Simulation summary

r²SCAN run on magnetoplumbite-type BaGa12O19 finished: formation energy = -2.2 eV/atom
r²SCAN run on orthorhombic Y2ZrCo2 (Immm) finished: formation energy = -0.1 eV/atom
r²SCAN run on ZrGe2O6 (Pbcn) finished: formation energy = -2.4 eV/atom
r²SCAN run on TaNb2Au (Cmmm) finished: formation energy = -0.1 eV/atom
vdW-DF3-opt2 run on SiTe (Cmc21) finished: formation energy = 0.0 eV/atom
r²SCAN run on triclinic CaAl2Si6O16 (P1) finished: formation energy = -3.1 eV/atom [observed: CaAl2Si6O16 (phase not stated): formation enthalpy = -1828 kcal/mol (298 K)]
r2SCAN+rVV10 run on monoclinic Lu2GeO5 (C2/c) finished: formation energy = -3.2 eV/atom
GGA-PBEsol run on cubic La3MgN (Pm-3m) finished: formation energy = -0.6 eV/atom
r2SCAN+rVV10 run on tetragonal La2MoO6 (I4_1/acd) finished: formation energy = -3.2 eV/atom
r2SCAN+rVV10 run on orthorhombic Sc4TlS2 (Cmcm) finished: formation energy = -1.4 eV/atom
r²SCAN run on tetragonal Ni6GaTe2 (I-4m2) finished: formation energy = -0.1 eV/atom
r²SCAN run on CaAg7(P2O7)4 (C2) finished: formation energy = -1.7 eV/atom
r²SCAN run on orthorhombic Ba2Y2O5 (Pbam) finished: formation energy = -3.4 eV/atom
r2SCAN+rVV10 run on cubic Fe9Co7 (Pm-3m) finished: formation energy = -0.2 eV/atom
r2SCAN+rVV10 run on orthorhombic La6BiS4 (Cmcm) finished: formation energy = -2.0 eV/atom
r2SCANh run on rhombohedral ScIn3S6 (R3) finished: formation energy = -1.1 eV/atom
r2SCAN+rVV10 run on tetragonal Zn2OS (I-42d) finished: formation energy = -1.3 eV/atom
HSE run on tetragonal ZnIn2SnSb4 (I-42m) finished: formation energy = -0.2 eV/atom
r2SCAN+rVV10 run on tetragonal CaZnBi2 (P4/nmm) finished: formation energy = -0.5 eV/atom
r2SCANh run on Mg15Zn8SnSe16S8 (P1) finished: formation energy = -1.3 eV/atom
HSE run on trigonal Sr10O(PO4)6 (P3) finished: formation energy = -3.0 eV/atom
GGA-PBEsol run on tetragonal Zr4PdCd (P4/mmm) finished: formation energy = -0.3 eV/atom
HSEsol run on tetragonal CdZn15Be16Te32 (I-4m2) finished: formation energy = -0.5 eV/atom
r²SCAN run on ThN (P4/nmm) finished: formation energy = -1.6 eV/atom [observed: ThN (Fm-3m): formation enthalpy = -391.2 kJ/mol (298.15 K, National Bureau of Standards selected value)]